DFT results

Compound, Symmetry, System, Theory, Remark, Result, observed
Na2TiCrTe4, P2/m, -, WC, -, spin polarisation near the Fermi level 99.25 %; largest spin moment on one atom 3.568 μB, -
Sn3Si6C, "Imm2, no. 44", (001) in-plane biaxial strain of +3%, PET-OMat-S (machine-learned potential), without LO-TO splitting, highest zone-center phonon 443 cm⁻¹, -
Mg2In3AlO8, "R-3m, no. 166", -, PBE0, -, calculated smallest direct gap 4.488 eV, -
AuAsCO, "P2_1/m, no. 11", -, rVV10, -, bulk modulus 14 GPa, -
Zr4HfRu, P4/mmm, -, HSE06 hybrid DFT, -, volume 21 Å³ per atom, -
ε-Ti2N, P42/mnm, +1.5% uniaxial strain along [110], r2SCAN-L, -, volume 12 Å³ per atom, unstrained Ti2N (P42/mnm): volume = 12.37 Å³/atom (diffraction)
ZrTa2Mo6, P-31m, -, DFT (PBEsol), -, lowest optical phonon at the zone centre (negative if imaginary) 117.1 cm⁻¹; resistivity from phonons at 300 K (in the basal plane) 7.076 μΩ cm; resistivity from phonons at 300 K (along c) 7.016 μΩ cm; electron-phonon coupling constant λ 0.324; electrons' mean free path at 300 K 12.01 nm, -
Pb2AuI7, "P-1, no. 2", -, DFT (PBEsol), doubtful, hole mass (harmonic mean over directions) 0.922 m_e, -
KRhSe2, "R3m, no. 160", (0001) in-plane biaxial strain of +3%, rev-vdW-DF2, -, volume 24 Å³ per atom, -
Y2SbO2, "I4/mmm, no. 139", cell parameters taken from Y2BiO2, MACE-MPA-0 (machine-learned potential), without LO-TO splitting, highest zone-center phonon 486 cm⁻¹, -
RbKBr2F2, "Cmcm, no. 63", (100) in-plane biaxial strain of +1.5%, DFT (PBEsol), without LO-TO splitting, highest zone-center phonon 289 cm⁻¹, -
La2RuC, "Immm, no. 71", -, PBEsol+DMFT, -, largest lasting moment of a d shell in the paramagnet 0.158 μB; largest instantaneous moment of a d shell 1.551 μB; mass enhancement of the quasiparticles 1.107, -